First-principles data

* AlGa2BAs4 in P3m1: PET-OMat-S (machine-learned potential) bulk modulus 71 GPa
* LaBaBS4 in C2/m: SevenNet-0 (machine-learned potential) E_form -1.61 eV per atom
* Ir2CoAl4 in R-3m: PBEsol V/N 14.2 Å³ per atom
* OsNbLiSi in F-43m: N12 bulk modulus 218 GPa
* VCsCl6 in F-43m: PBEsol (remark: doubtful) harmonic mean of the directional hole effective masses 2.087 m_e
* CaSrGe2Se4 in P2/m, under biaxial strain of +1.2% in the (001) plane: PBEsol energy relative to the unstrained structure 1.820 meV atom⁻¹, average in-plane stress (tensile positive) 0.967 GPa
* Hf8CN in Fm-3m: HSE06 Poisson's ratio (Voigt–Reuss–Hill average) 0.278, polycrystalline longitudinal elastic wave velocity vl 4.306 km/s, shear sound speed (polycrystalline) 2.389 km/s, Debye temperature derived from elastic moduli 298.3 K
* PbMgC2O6 in R-3: BLYP (remark: doubtful) electron effective mass m* 1.35 m_e
* K2CN2 in C2/m: PET-MAD-S 1.6 (machine-learned potential) V/N 17.9 Å³ per atom
* Nb2TiCN2 in P-3m1: OFR2 density of electronic states g(E) within roughly 0.2 eV on either side of the Fermi level 0.445 states/eV per atom
* In2Mn3VC2 in P3m1: optPBE-vdW density of electronic states g(E) within roughly 0.2 eV on either side of the Fermi level 0.606 states/eV per atom, spin polarization P close to the Fermi level -18.46 %, largest atomic spin magnetic moment 2.325 μ_B
* Ni2PdCo in R3m, under biaxial strain of +1.2% in the (0001) plane: LDA calculated E_gap 0.00 eV
* Zn3Pt2Sc in P6/mmm, under biaxial strain of +1% in the (0001) plane: N12 density of electronic states g(E) within roughly 0.2 eV on either side of the Fermi level 0.585 states/eV per atom, energy relative to the unstrained structure 2.022 meV atom⁻¹, average in-plane stress (tensile positive) 2.129 GPa
* Pd2Pt in P-3m1, under biaxial strain of +2% in the (0001) plane: r2SCAN cell length a 2.817 Å, cell length c 6.677 Å, mass density 14.77 g/cm3, average nearest-neighbor distance ⟨dNN⟩ 2.748 Å, shortest bond length from Pd to its first coordination sphere 2.739 Å, longest Pd bond length in the first coordination shell 2.817 Å
* Mg2OS in Pmmn: GW (G0W0 from r²SCAN) calculated E_gap 5.33 eV
* fluorite-type Sn2Pt in Fm-3m: MACE-MPA-0 (machine-learned potential) V/N 23.5 Å³ per atom [experimental value: volume = 22.19 Å³/atom (diffraction)]
* ramsdellite TiO2: LDA V/N 10.7 Å³ per atom [experimental value: volume = 11.43 Å³/atom (diffraction)]
* AlNiZr in P63/mmc: r2SCAN V/N 15.8 Å³ per atom
* GaIrHfMg in F-43m: PBEsol frequency of the lowest Γ-point optical mode (negative values denote imaginary frequencies) 137.2 1/cm, birefringence (ne − no) 0.000
* FeMgF6 in R-3, under biaxial strain of +0.8% in the (0001) plane: OFR2 net spin moment 0.50 Bohr magnetons per atom
* In2MgSe4 in I-42m, +1.6% (110) biaxial strain, out-of-plane dimension fixed: HISS frequency of the lowest Γ-point optical mode (negative values denote imaginary frequencies) 68.61 1/cm
* PbCdS2 in P4/mmm: PBEsol density of electronic states g(E) within roughly 0.2 eV on either side of the Fermi level 0.156 states/eV per atom, average Fermi velocity 6.385 10⁵ m/s
* Hf2CTe in R-3m: HSEsol calculated E_gap 0.00 eV
* CuNa4KO2Se in P4/mmm: PBEsol directionally averaged long-wavelength refractive index 1.909